Computed values

compound  space group  case  functional  remark  highest Γ-point phonon frequency [cm⁻¹]  measured
Ag2GaSr  No. 166  -  HSE06  without LO-TO splitting  165  -
FrScSe2  No. 194  -  PET-MAD-S 1.6 (machine-learned potential)  without LO-TO splitting  280  -
CFe2Ga2Y  No. 123  -1.5% biaxial strain in the (001) plane  PET-OMat-S (machine-learned potential)  without LO-TO splitting  575  -
FeNb5  No. 123  -  r²SCAN  without LO-TO splitting  241  -
InAl4PSb4  R3m  on the lattice of GaAl4PSb4  MACE-MPA-0 (machine-learned potential)  without LO-TO splitting  397  -
NiRhTi2  No. 123  on the lattice of Sc2RhNi  GGA-PBEsol  without LO-TO splitting  235  -
RbNCO  R3m  -  r²SCAN  without LO-TO splitting  2253  -
CrB-type scandium monosilicide  No. 63  -1% uniaxial strain along [010]  HISS  without LO-TO splitting  415  -
w-boron nitride  -  -  PET-OMat-S (machine-learned potential)  without LO-TO splitting  1113  BN (hexagonal, AA' stacking, P63/mmc): highest zone-centre phonon 1367 cm⁻¹ (infrared spectroscopy)
LiScCuAl  F-43m  on the lattice of LiScAuAl  r²SCAN  without LO-TO splitting  385  -
Zr4GaSnN2  P-6m2  -  GGA-PBEsol  without LO-TO splitting  526  -
Ba2O6SSr  No. 225  -  GGA-PBEsol  without LO-TO splitting  743  -